Simulation summary

2H-silver aluminum oxide, Sn_Al, 1 in every 8 substituted / GGA-PBEsol / calculated largest gap near E_F: 0.974 eV / calculated energy separation between the highest filled and lowest empty states: 0.000 eV; vs experiment: undoped AgAlO2 (Pna21): band gap = 2.8 eV (powder)
InGaAl2O6 (space group Cm) / GGA-PBEsol / E_f: -2.4 eV per atom
hexagonal zinc telluride (space group P6_3mc), (10-10) face, 11.1-Å-thick slab / MACE-MPA-0 (machine-learned potential) / E_surf: 0.2 J/m2; vs experiment: ZnTe (F-43m): surface energy = 0.56 J/m² ((110) face, fracture energy, fracture experiments)
rock-salt potassium fluoride, (110) face, 9.4-Å-thick slab / PBE+D3(BJ) / IP: 5.6 eV; vs experiment: KF (Fm-3m): ionisation energy = 10.44 eV (photoelectric threshold)
AgCu2Sn (space group Pmn2_1), (100) face, 4.4-Å-thick slab / GGA-PBEsol / density of states within about 0.2 eV of the Fermi energy: 0.394 states/eV per atom
gallium(II) sulfide (GaS) (space group P-6m2) / PBE+D3(BJ) / hole effective mass m_h* harmonically averaged over directions: 0.382 mₑ
Ti2W3 (space group C2/m), (100) face, 12.9-Å-thick slab / GGA-PBEsol / E_surf: 3.5 J/m2
Al7Cu (space group C2/m), Si_Al (site 1 of 4), 1 in every 21 substituted / GGA-PBEsol / lattice constant a: 12.08 Å / unit cell dimension b: 2.806 Å / c lattice constant: 9.268 Å / mean dopant-site bond length (CN = 12): 2.778 Å / volume change per atom: -0.799 %
AlAs5Ga4 (space group Cm), neutral V_Ga (site 3 of 4), 30-atom supercell / GGA-PBE / average outward displacement of the defect's nearest neighbors: -0.221 Å / maximum host-atom displacement: 0.277 Å
Pb5SSe2Te2 (space group R3m) / r²SCAN / cell volume per atom: 31 Å^3/atom
boron nitride (BN) (space group Fmm2), sheet, thickness of 3 layers / DFT-LDA / electron affinity (EA): 2.3 eV; vs experiment: BN (cubic, F-43m): electron affinity = -0.3 eV
L12 FePd3, neutral Fe_Pd, 32-atom supercell / AM05 / density of states within about 0.4 eV of the Fermi energy: 0.939 states/eV per atom / spin polarization P close to the Fermi level: -48.62 % / net spin magnetization integrated over the cell: 35.95 μB / highest spin magnetic moment among all atomic sites: 3.206 μB
AlGa3SSeTe2, sheet / HSE (remark: doubtful) / electron affinity (EA): 3.7 eV
PtSTe (space group P3m1), Sb_Te, 1 in every 9 substituted / GGA-PBE / energy of substitution: -0.2 eV
alpha-zirconium, (10-10) face, 11.0-Å-thick slab / PET-OMAD-S (machine-learned potential) / E_surf: 1.7 J/m2; vs experiment: Zr (α (hcp), P63/mmc): mean surface energy = 1.9 J/m²
Sb4SeTe5 (space group P2/m), Cl_Se, 1 in every 4 substituted / PBE+D3(BJ) (remark: doubtful) / energy of substitution: -0.3 eV